Computed values

optB88-vdW run on NaB15 (Imma) finished: energy of formation = -0.08 eV/atom
G0W0@r2SCAN, plus r2SCAN's shift by spin-orbit coupling run on Ba3GeS5 (Pnma), on the r2SCAN+rVV10 structure finished: theoretical band gap = 3.81 eV; vs observed: band gap = 3.0 eV (orthorhombic, single crystal)
HSEsol run on Cu2SnS3 (Cc, monoclinic) finished: theoretical band gap = 0.74 eV
revPBE+D3 run on Ga4SnSe7 (Pc, monoclinic) (remark: D3 may have made this false) finished: energy of formation = -0.55 eV/atom
HSEsol run on CsSCN (Pnma, orthorhombic) finished: lattice constant a = 7.971 Å, lattice constant b = 6.265 Å, lattice constant c = 8.270 Å; vs observed: a = 7.978, b = 6.332, c = 8.332 Å (diffraction, on the paper's own axes)
B3LYP run on EuCdGeSe4 (Ama2, orthorhombic) finished: spin moment of Eu = 6.94 μB
hybrid DFT (HSE06) run on sulvanite (Cu3VS4) finished: volume = 20.3 Å³/atom; vs observed: volume = 19.59 Å³/atom (diffraction)
revPBE+D3 run on FeBr2 (P-3m1, trigonal) (remark: D3 may have made this false; in its own antiferromagnetic order) finished: net moment = 0.00 μB/atom; vs observed: saturation moment per atom = 1.416 μB (in a saturating field, 4.2 K, magnetization above the metamagnetic transition at 3.15 T)
hybrid DFT (HSE06) run on Mn3Sn (P6_3/mmc, hexagonal) finished: elastic constant C33 = 109 GPa, elastic constant C44 = 37.7 GPa, elastic constant C66 = 38.1 GPa; vs observed: C33 = 165.3 GPa (hexagonal kagome, antiferromagnetic, single crystal, 300 K, resonant ultrasound spectroscopy), C44 = 52 GPa (hexagonal kagome, antiferromagnetic, single crystal, 300 K, resonant ultrasound spectroscopy), C66 = 50.8 GPa (hexagonal kagome, antiferromagnetic, single crystal, 300 K, resonant ultrasound spectroscopy)
revPBE+D3 run on L12 LuPt3 (Pm-3m, cubic) finished: lattice constant a = 4.015 Å; vs observed: a = 4.027 Å (X-ray powder diffraction)
DFT (PBE) run on Zn4Si2O7(OH)2·H2O (Imm2, orthorhombic) finished: lattice constant a = 8.538 Å, lattice constant b = 10.846 Å, lattice constant c = 5.166 Å; vs observed: a = 8.37, b = 10.722, c = 5.118 Å (orthorhombic hemimorphite, single crystal, single-crystal X-ray diffraction, on the paper's own axes)
AM05 run on HoRh (Pm-3m) (remark: 4f moments left out) finished: net moment = 0.00 μB/atom